Computed values

In experiments on NbRu (P4/mmm), the volume is 15.88 Å³/atom (diffraction). At the MS-B86bl level, NbRu (space group P4/nmm) shows an atomic volume of 16 A^3/atom.

According to hybrid DFT (HSE06), InGa4AlP6 (space group Pmm2) has an atomic volume of 21 A^3/atom.

According to r2SCAN+rVV10, HfCrN (space group P4/nmm) (+1% uniaxial deformation along [001]) has an atomic volume of 12 A^3/atom.

At the DFT (PBEsol) level, BaCaSnBiO6 (space group F-43m) (at 12 GPa) shows an atomic volume of 14 A^3/atom.

According to MACE-MPA-0 (machine-learned potential), Hf3W2C2N3 (space group R3m) has an atomic volume of 11 A^3/atom.

According to DFT (PBEsol), Ge3Si2C (space group P3m1) (-2% equibiaxial strain in (10-10)) has an atomic volume of 18 A^3/atom.

At the DFT (r2SCAN) level, Hf4MgN2S (space group P-6m2) shows an atomic volume of 16 A^3/atom.

According to DFT (PBEsol), Ti6C3S2 (space group C2/m) (-1% equibiaxial strain in (100)) has an atomic volume of 13 A^3/atom.

At the vdW-DF3-opt2 level, HfSnPtSe6 (space group P3m1) shows an atomic volume of 24 A^3/atom.

At the DFT (r2SCAN) level, MnRh5Au2 (space group I4/mmm) (remark: not the ground state) shows an atomic volume of 15 A^3/atom.

According to PET-OMat-S (machine-learned potential), Ni3Cu3Ga2 (space group Pmmm) (-1.5% equibiaxial strain in (010)) has an atomic volume of 12 A^3/atom.

When unstrained PbWO4 (I41/a) is measured, the volume is 14.91 Å³/atom (1 K, diffraction). At the DFT (PBEsol) level, scheelite-type lead tungsten oxide (+0.5% uniaxial deformation along [001]) shows an atomic volume of 15 A^3/atom.

At the DFT (r2SCAN) level, NaAu3ZrTe4 (space group Imm2) shows an atomic volume of 31 A^3/atom.

At the DFT (r2SCAN) level, BaHgGe (space group P63/mmc) shows an atomic volume of 30 A^3/atom.

At the PET-OMat-S (machine-learned potential) level, K2HfHF5 (space group Amm2) (at 4 gigapascals) shows an atomic volume of 13 A^3/atom.

According to DFT (PBEsol), Sc2Cr2CSi2 (space group C2/m) (at 8 gigapascals) has an atomic volume of 13 A^3/atom.

Experiment gives unstrained Mg14Si5O24 (Pbam) a volume of 9.72 Å³/atom (diffraction). At the rigid-ion Morse (force field) level, Mg14Si5O24 (space group Pbam) (+2% biaxial strain in the (001) plane) shows an atomic volume of 10 A^3/atom.

According to MACE-MPA-0 (machine-learned potential), CaYCo2Ga (space group Imm2) has an atomic volume of 19 A^3/atom.

According to MS-PBEl, Sc2O2Se (space group Immm) has an atomic volume of 17 A^3/atom.

Experiment gives BF2 (P21/c) at ambient pressure a volume of 14.07 Å³/atom (diffraction). At the HSE06+D3 level, BF2 (space group P21/c) (at 1 gigapascals) shows an atomic volume of 13 A^3/atom.

According to DFT (PBEsol), ThBi (space group R-3m) (-1% uniaxial deformation along [0001]) has an atomic volume of 30 A^3/atom.

According to DFT (r2SCAN), Zr3C (space group P6322) has an atomic volume of 19 A^3/atom.

Experiment gives unstrained La2Zr2O7 (Fd-3m) a volume of 14.26 Å³/atom (diffraction). At the CHGNet 0.3.0 (machine-learned potential) level, La2Zr2O7 (space group Fd-3m) (-2% biaxial strain in the (001) plane) shows an atomic volume of 14 A^3/atom.

Experiment gives SnS (Pnma) a volume of 24.54 Å³/atom (diffraction). According to DFT (r2SCAN), stannous sulfide (SnS) (space group P63/mmc) has an atomic volume of 25 A^3/atom.

According to rev-vdW-DF2, Sn5SiC4 (space group R3m) (at 2 gigapascals) has an atomic volume of 17 A^3/atom.

At the DFT (PBEsol) level, monoclinic copper germanium sulphide shows an atomic volume of 18 A^3/atom.

According to DFT (r2SCAN), Pb3SnSeTe3 (space group R3m) has an atomic volume of 33 A^3/atom.

According to PET-OMat-S (machine-learned potential), Ag5Al3 (space group C2/m) has an atomic volume of 17 A^3/atom.

According to DFT (PBEsol), Co7Ni3 (space group C2/m) has an atomic volume of 10 A^3/atom.

At the LAK level, HfTiGe (space group P4/nmm) shows an atomic volume of 18 A^3/atom.

According to MACE-MPA-0 (machine-learned potential), VNiSi (space group Pnma) (-1.2% uniaxial strain along [001]) has an atomic volume of 12 A^3/atom.

At the DFT (LDA) level, Sr3ZnS4 (space group P4/mmm) shows an atomic volume of 24 A^3/atom.